Calculated properties

With GAM, we obtain for GaAl3P4 (Pmm2, orthorhombic) (under biaxial strain of +1.5% in the (100) plane, other dimensions fixed) a computed direct gap Eg,dir of 2.158 eV.
Calculations on C10H8Br2Cl2N2Pd (P-1, triclinic) with r2SCAN+D3(BJ)-ATM yield a computed direct gap Eg,dir of 2.786 eV.
Calculations on CdZn7Te8 (R3m, rhombohedral) with r2SCAN yield a computed direct gap Eg,dir of 1.471 eV.
Calculations on InGa2Se3 (C2/m, monoclinic) with r2SCAN+D3(BJ) yield a computed direct gap Eg,dir of 1.512 eV.
Calculations on Sc4Se3Te3 (R-3m) with SCAN+rVV10 yield a computed direct gap Eg,dir of 1.302 eV.
With HSE06+D3, we obtain for C6H9BrN2Se2 (C2/c) a computed direct gap Eg,dir of 3.369 eV.
With LC-ωPBE, we obtain for Y3AlTe6 (R-3, rhombohedral) (at 4 GPa) a computed direct gap Eg,dir of 5.978 eV.
With B1WC, we obtain for CBr3F (Pnma, orthorhombic) (at 6 GPa) a computed direct gap Eg,dir of 4.621 eV.
With GW (G0W0@PBEsol), we obtain for Ga2AlPAs2 (Imm2) (-1% biaxial strain in the (010) plane) a computed direct gap Eg,dir of 1.986 eV.
Calculations on In2Te3 (Cmc2_1, orthorhombic) (+1% isotropic strain within the (001) plane) with HSE12 yield a computed direct gap Eg,dir of 1.235 eV. As measured, unstrained In2Te3 (F-43m) has a smallest direct gap of 1.14 eV (298 K).
With r2SCAN, we obtain for NaPbLaBr6 (P3, trigonal) a computed direct gap Eg,dir of 3.467 eV.
Calculations on CaMg5As4 (P-3m1, trigonal) with PBEsol yield a computed direct gap Eg,dir of 1.163 eV.
Calculations on HfZr3O8 (P1, triclinic) (under biaxial strain of +1.5% in the (001) plane, other dimensions fixed) with r2SCAN yield a computed direct gap Eg,dir of 4.535 eV.
Calculations on Pb2Sn2S3Te (Pmm2, orthorhombic) with mBJ (remark: doubtful: the gap is so narrow that the bands may be crossed or inverted) yield a computed direct gap Eg,dir of 0.067 eV.
With M05-2X, we obtain for Al4Se4TeS (Pmm2, orthorhombic) (+3% isotropic strain within the (100) plane) a computed direct gap Eg,dir of 5.479 eV.
Calculations on SnPtO4 (P2/m, monoclinic) with GW (G0W0@r2SCAN) yield a computed direct gap Eg,dir of 1.718 eV.
With HSE06, we obtain for stannite Cu2CdSnSe4 (I-42m) (+6.75% shear strain between [100] and [001]) a computed direct gap Eg,dir of 0.483 eV. Experimentally, unstrained Cu2CdSnSe4 (I-42m) has a band gap of 0.98 eV.
Calculations on Na2AgTlF6 (R3) with HSE06 yield a computed direct gap Eg,dir of 2.973 eV.
With PBE0-1/3, we obtain for Ba2PbTe3 (P-3m1, trigonal) (-2% isotropic strain within the (0001) plane) a computed direct gap Eg,dir of 3.533 eV.
Calculations on cubic antiperovskite Ca3GeO (Pm-3m, cubic) with HSE12s yield a computed direct gap Eg,dir of 0.509 eV. Experimentally, Ca3GeO (Imma) has an optical gap of 0.8 eV (from a Tauc plot for a direct gap, at room temperature, by diffuse reflectance, on a pressed powder).
Calculations on In6GaAs7 (R3, rhombohedral) (same cell size and shape as In6GaP7) with TASK yield a computed direct gap Eg,dir of 1.326 eV.
With HSEsol, we obtain for WSTe (Cm) a computed direct gap Eg,dir of 1.063 eV.
With HSE06, we obtain for Sc6UO12 (R-3, rhombohedral) a computed direct gap Eg,dir of 4.019 eV.
With GW (G0W0@r2SCAN), we obtain for orthorhombic-I ZrO2 (+1.5% shear, axes [010] and [001]) a computed direct gap Eg,dir of 5.445 eV. In the lab, unstrained ZrO2 (monoclinic, P21/c) shows a smallest direct gap of 5.3 eV (electron energy loss spectroscopy).
Calculations on Hg3Se2Te (P31m, trigonal) with revM06 (remark: doubtful: the run may have ended in a false, metastable or unconverged electronic or spin state) yield a computed direct gap Eg,dir of 0.701 eV.
With DD-RSH-CAM, we obtain for BaSbSe2F (P2_1/c, monoclinic) a computed direct gap Eg,dir of 2.526 eV.
With WC, we obtain for Cu2CdSnS4 (I-42m, tetragonal) (same cell size and shape as Cu2MnSnS4) (remark: doubtful: the gap is so narrow that the bands may be crossed or inverted) a computed direct gap Eg,dir of 0.052 eV. When unstrained Cu2CdSnS4 (tetragonal, I-42m) is measured, the band gap is 1.4 eV.
Calculations on Ag2TlNbO4 (I-42m, tetragonal) (same cell size and shape as Na2TlNbO4) with DD-r2SCANH yield a computed direct gap Eg,dir of 4.018 eV.
Calculations on GaBPAs (Pmm2, orthorhombic) with HSE06 yield a computed direct gap Eg,dir of 1.119 eV.
With HSE06, we obtain for VNbTaO6 (P42nm) (spins alternating (001) planes) a computed direct gap Eg,dir of 1.071 eV and a maximum local spin moment of 2.479 Bohr magnetons.
With DD-PBE0, we obtain for C3H7SbO2 (P-1, triclinic) a computed direct gap Eg,dir of 6.454 eV.
Calculations on CH4N2O (Pnma, orthorhombic) with HSE06+D3 yield a computed direct gap Eg,dir of 6.918 eV.